Crystal & Space group & Case & Method & Remark & Result & experimental value \\
\hline
CdHg4S5 & Imm2 & - & r²SCAN & doubtful: the gap is so narrow that the bands may be crossed or inverted & calculated E_g (direct) 0.083 eV & - \\
SnGeSi & Imm2 & (100) surface, 8.3 Å film, hydrogen-capped & PBEsol & - & surface energy γ relative to the bulk crystal and gas-phase H2 0.290 J/m2 & - \\
Mg3Cd3Se4S2 & Cm & - & PBE & - & effective mass of electrons 0.15 m_0 & - \\
SiGe & R-3m & (10-10) surface, 6.9 Å thick hydrogen-passivated film & PBEsol & - & valence band maximum below the vacuum level 4.80 eV & - \\
In2AlAs3 & I-4m2 & (100) surface, 8.5 Å thick film & PBEsol & doubtful: it includes the strain energy of another functional's geometry & surface energy γ 0.61 J/m2 & - \\
Ca2SbCl & P3m1 & - & PBEsol & - & lowest q = 0 optical phonon frequency ν_opt (minus sign if imaginary) 75.23 1/cm; direction-averaged optical dielectric constant 5.667; mean long-wavelength refractive index 2.381 & - \\
Li2PNO2 & Cmc21 & neutral N vacancy, 48-atom cell, from the pure elements & PBEsol & - & E_f 4.14 eV & - \\
KPb2 & Fd-3m & - & PET-OMat-S (machine-learned potential) & - & volume 36.7 A^3/atom & KPb2 (P63/mmc): volume = 34.44 Å³/atom (diffraction) \\